Calculated properties

compound; space group; system; functional; remark; result; experiment
ZrTe (11-20) surface; P-6m2, No. 187; -; r²SCAN+rVV10; -; surface formation energy 1.34 J m⁻²; -
SrSnP; P4/nmm; -; r²SCAN; -; "G-modulus 26 GPa; Young's modulus E 65 GPa"; -
SbSiTe3; R-3; -; HSE; -; calculated minimum direct energy gap 1.13 eV; band gap = 0.6 eV (powder, optical absorption edge)
Mg3In2Se6; R3; -; Boltzmann equation in r²SCAN+rVV10; -; "relative coherence contribution to the lattice thermal conductivity at 300 K (BTE, r2SCAN) 2.44 %; highest-to-lowest directional ratio of lattice thermal conductivity κl at 300 K obtained by solving the BTE with r2SCAN force constants 1.21; r2SCAN BTE phonon thermal conductivity κph in the direction of poorest heat conduction at 300 K 3.21 W m⁻¹ K⁻¹; mean fractional phonon linewidth at T = 300 K from r²SCAN Boltzmann transport calculations 1.34 %; average κL at 300 K (BTE, r2SCAN) 3.43 W m⁻¹ K⁻¹"; -
HfGeO4; I41/a, No. 88; -; r²SCAN; -; lattice thermal conductivity along the most conductive direction at 600 K (BTE, r2SCAN) 6.83 W m⁻¹ K⁻¹; -
AlCdSbSe (01-15) surface; R3m, No. 160; -; r²SCAN+rVV10; may be polar; surface formation energy 0.77 J m⁻²; -
HfNbInC; P63mc; -; r²SCAN; -; volume 16.6 Å³ per atom; -
ZnGeTeO6; P312, No. 149; -; r²SCAN; -; lattice thermal conductivity along the most conductive direction at 300 K (BTE, r2SCAN) 8.81 W m⁻¹ K⁻¹; -
Cu5O2(AsO4)2; P-1; -; Boltzmann equation in r²SCAN+U; -; "proportion of κ_lat carried by intermode tunnelling at 300 K calculated with r2SCAN+U 18 %; mean relative phonon linewidth at 300 K (r2SCAN+U) 4.0 %"; -
Si2Te3; P-31m, No. 162; -; r²SCAN+D4; -; total magnetic moment per atom 0.00 Bohr magnetons per atom; -
Y5AsS4; Immm, No. 71; -; r²SCAN with the coupling to phonons; -; linear specific heat coefficient γel (r2SCAN, incl. any SOC correction) 15.04 mJ/(mol K²); -
BeB2; Cmcm, No. 63; -; r²SCAN; -; "crystallographic density Dx 2.21 g/cm^3; energy above the convex hull of competing phases -37 meV/atom; cohesive energy of the solid 5.50 eV per atom; DOS at the Fermi level 0.08 per eV per atom"; BeB2 (phase not stated): density = 2.42 g/cm³ (theoretical density)
Al3S4; Fd-3m, No. 227; -; r²SCAN; -; "clean-limit λL (r2SCAN, SOC-corrected where applicable) 53 nm; ξ0 (clean limit, r2SCAN + any SOC correction) 1879 nm; λep⟨(ħω)²⟩ in r²SCAN, including any correction for spin–orbit coupling 361 meV²; r2SCAN logarithmically averaged phonon energy ħω_log, with the spin-orbit coupling correction if any 20.3 meV; defect-free depairing current density jdp 1.88 MA/cm²"; -
Sr6ScGaB6O18; R-3, No. 148; temperature: 300; HSE; -; "phonon thermal conductivity in the direction of highest conductivity at 300 K from HSE06 Boltzmann transport calculations 2.54 W m⁻¹ K⁻¹; average isotopically pure lattice thermal conductivity at 300 K (BTE, HSE06) 2.14 W m⁻¹ K⁻¹; four-phonon scattering fraction for heat-carrying phonons at 300 K (BTE, HSE06) 9.1 %; cutoff MFP giving half of the total lattice thermal conductivity at 300 K by the BTE with the HSE06 hybrid functional 18.8 nm; a-axis lattice thermal conductivity at 300 K (BTE, HSE06) 1.92 W m⁻¹ K⁻¹; lattice thermal conductivity κb at 300 K from HSE06 BTE calculations 1.92 W m⁻¹ K⁻¹"; -
Y4Si3; I-43d, No. 220; -; r²SCAN, with independent particles; -; "film extinction coefficient at 248 nm 2.06; film RI at 248 nm 1.92"; -
HgCu2SiSe3S; Cm, No. 8; temperature: 300; HSE; -; "phonon thermal conductivity in the direction of highest conductivity at 300 K from HSE06 Boltzmann transport calculations 1.56 W m⁻¹ K⁻¹; average isotopically pure lattice thermal conductivity at 300 K (BTE, HSE06) 1.46 W m⁻¹ K⁻¹; four-phonon scattering fraction for heat-carrying phonons at 300 K (BTE, HSE06) 22.8 %; cutoff MFP giving half of the total lattice thermal conductivity at 300 K by the BTE with the HSE06 hybrid functional 83.0 nm; a-axis lattice thermal conductivity at 300 K (BTE, HSE06) 1.56 W m⁻¹ K⁻¹; lattice thermal conductivity κb at 300 K from HSE06 BTE calculations 1.52 W m⁻¹ K⁻¹"; -